At the DFT (PBEsol) level, niobium diphosphide (NbP₂) [#12] (+3.6% uniaxial strain along [010]) shows a strain-induced change in total energy of 14.25 meV/atom and an axial stress under uniaxial loading (tensile positive) of 7.602 GPa.
According to HSE06 hybrid DFT, AsGe₅W₃ [#5] has a formation enthalpy of 0.24 eV atom⁻¹.
According to DFT-LDA, BrF₂K [#194] has a directional harmonic mean hole mass ⟨1/mh*⟩⁻¹ of 1.719 m₀, a single-crystal elastic constant C11 of 32.52 GPa, a single-crystal elastic constant C12 of 19.79 GPa, a single-crystal elastic constant C13 of 23.61 GPa and a single-crystal elastic constant C33 of 39.77 GPa.
According to DFT (PBEsol), Ni₂RhZn₃ [#123] has an average volume per atom of 12.0 Å³/atom.
Measurements on KNaNb2O6 (alloy, Amm2) find a bulk modulus of 120.3 GPa (98% dense, resonant ultrasound spectroscopy). At the DFT (PBEsol) level, KNaNb2O6 [R3m] shows a bulk modulus of 143 GPa.
According to evGW@r2SCAN, F₃InZn [#221] has a calculated smallest valence-to-conduction band gap at the same k-point of 5.693 eV.
According to DFT-LDA, Ga3In2S2 [R-3m] has a mean density of states in a window of roughly ±0.2 eV centred on EF of 0.333 states/eV per atom.
At the PET-OMAD-S (machine-learned potential) level, AuV₄ [#87] shows a single-crystal elastic constant C44 of 69.06 GPa, a νH of 0.332, an aggregate compressional wave velocity VP of 5.352 km s⁻¹, a transverse sound velocity vt of the polycrystalline aggregate of 2.683 km s⁻¹ and a θD from the mean sound velocity of 375.5 K.
At the GFN1-xTB (tight binding) level, hcp titanium (+1% uniaxial strain along [11-20], other dimensions held) shows a strain-induced change in total energy of 2.288 meV/atom and an axial stress under uniaxial loading (tensile positive) of 2.352 GPa.
At the r2SCAN meta-GGA level, AcRhH6 [R-3m] (-2% biaxial strain in the (0001) plane) (remark: without LO-TO splitting) shows an ω_max(Γ) of 2012 cm-1.
At the HISS level, CaNi₂Zr₂ [#139] shows a calculated band gap of 0.00 eV.
Experiment gives Al4CO4 (Cmc21) a volume of 12.46 Å³/atom (diffraction). According to HISS, aluminum tetraoxycarbide (Al₄CO₄) [#82] has an average volume per atom of 11.6 Å³/atom.
At the PET-MAD-S 1.6 (machine-learned potential) level, CaPt₂SnTi [#119] shows a formation enthalpy of -0.89 eV atom⁻¹.
At the DFT (PBEsol) level, Ga2AlNP2 [Imm2] (-2% biaxial strain in the (001) plane) shows an average volume per atom of 16.3 Å³/atom.
According to HSE06 hybrid DFT, LiRbS₂Zn [#15] (+3% biaxial strain in the (100) plane) has a calculated band gap of 3.61 eV.
According to HSE06 hybrid DFT, Hg₂SSe₄TeZn₄ [#5] (+2.4% shear strain between [100] and [010]) has a lowest Γ-point phonon frequency excluding acoustic modes (imaginary reported as negative) of 24.87 cm-1.